Calculated properties

Calculations on GdAgSn [P6$_{3}$mc] with DFT-r2SCAN yield an E$_{f}$ of -0.64 eV per atom.

With DFT-HSE06, we obtain for NaZnAs [P4/nmm] an E$_{f}$ of -0.51 eV per atom.

Calculations on Ga6Se7 [P21/m] with DFT-r2SCAN yield an E$_{f}$ of -0.51 eV per atom.

Calculations on tetragonal SmFe4Al8 [No. 139] with DFT-r2SCAN yield an E$_{f}$ of -0.37 eV per atom.

Calculations on MAX-phase Ti$_{2}$AlN with DFT-r2SCAN yield an E$_{f}$ of -1.28 eV per atom.

With r2SCAN+rVV10, we obtain for Pb$_{6}$Te$_{5}$ [C2/m] an E$_{f}$ of -0.32 eV per atom.

With r2SCAN+rVV10, we obtain for β-GaO(OH) [Pmn21] an E$_{f}$ of -1.77 eV per atom. Experiment gives GaO(OH) (Pnma) a formation enthalpy of -705.1 kJ/mol, or -1.827 eV/atom (powder, from solubility measurements and heat-capacity entropy).

With DFT-r2SCAN, we obtain for NaPd$_{6}$PuO$_{8}$ [Pm$\bar{3}$] an E$_{f}$ of -1.24 eV per atom.

With r2SCAN+U, we obtain for Ti2V2O7 [P-1] an E$_{f}$ of -2.94 eV per atom.

Calculations on VPtB [Cmcm] with DFT-r2SCAN yield an E$_{f}$ of -0.67 eV per atom.

Calculations on La$_{2}$PdGa$_{3}$ [Pmc2$_{1}$] with r2SCAN+rVV10 yield an E$_{f}$ of -0.81 eV per atom.

With DFT-r2SCAN, we obtain for ZrSi$_{2}$ [Cmcm] an E$_{f}$ of -0.66 eV per atom. As measured, it has a formation enthalpy of -162 kJ/mol.

With r2SCAN+rVV10, we obtain for CuMgGaTe$_{3}$ [C222$_{1}$] an E$_{f}$ of -0.53 eV per atom.

With DFT-r2SCAN, we obtain for Tb$_{5}$MgIn$_{3}$ [P6$_{3}$/mcm] an E$_{f}$ of -0.50 eV per atom.

With r2SCAN+rVV10, we obtain for Pr$_{2}$O$_{2}$Se [P$\bar{3}$m1] an E$_{f}$ of -3.32 eV per atom.

With DFT-r2SCAN, we obtain for Mg2InTaO6 [R3] an E$_{f}$ of -2.77 eV per atom.